First-principles data

crystal, symmetry, system, theory, result, observed
Sr, Im-3m, "(110) surface, 9.9 Å film", DFT (LDA), work function φ 1.31 eV, "Sr (phase not stated): work function 2.59 eV (polycrystal, not well substantiated, thermionic)"
Si3N4, -, "(0001) slab, thickness ≈ 7 Å, Sb substituted for the outermost N", DFT (LDA), IP 5.24 eV, -
orthorhombic ordered W0.5Mo0.5N, "Pmm2, orthorhombic", "substitutional C impurity at the N site (next to 2 Mo and 4 W), on 1 of 16 sublattice sites", DFT-PBEsol, substitution energy E_sub -0.06 eV, -
monoclinic Bi3Sb3Se4Te5, "Cm, monoclinic", "2D slab, 1 ML", PBE+D3(BJ), cleavage energy 0.41 J m-2, -
Hg2Na, -, "(10-10) slab, thickness ≈ 14 Å, In substituted for the outermost Hg", DFT-PBE, density of states within about 0.2 eV of the Fermi energy 0.476 states/eV per atom, -
triclinic Na4SiO4, "P-1, triclinic", -, HSEsol, theoretical largest spacing between adjacent energy levels near the Fermi level 4.910 eV; theoretical highest occupied to lowest unoccupied eigenvalue gap 4.910 eV, -
(100)-oriented orthorhombic PdNiGe2 surface, "Pmn21, orthorhombic", 5.3 Å slab, PET-OMat-S (machine-learned potential), γ_surf 1.04 J m-2, -
La5Sb3, P63/mcm, -, DFT-r2SCAN, a-axis length 9.588 Å; c-axis length 6.670 Å, "a = 9.42, c = 6.62 Å (D8_8)"
Hf2CN, P4/mmm, -, DFT (LDA), density of states within about 0.4 eV of the Fermi energy 0.220 states/eV per atom; shear modulus (VRH average) 211.2 GPa; Young's modulus (Voigt–Reuss–Hill average) 509.6 GPa; ΔE_mix vs. Fm-3m HfC and Fm-3m HfN -59.19 meV per atom; ν (Hill average) 0.206; longitudinal wave speed cL in a polycrystal 6.441 km s⁻¹, -
rhombohedral NiSO, "R3m, rhombohedral", "2D slab, 1 ML", DFT-HSE06, theoretical direct band gap 1.959 eV, -
B1 MgS, -, -, AM05, average volume per atom 17.8 Å³ per atom, volume 17.61 Å³/atom (diffraction)
(11-20)-oriented hexagonal Na6SbBi surface, "P-6m2, hexagonal", 13.6 Å slab, HSE06+D3(BJ), theoretical direct band gap 0.448 eV, -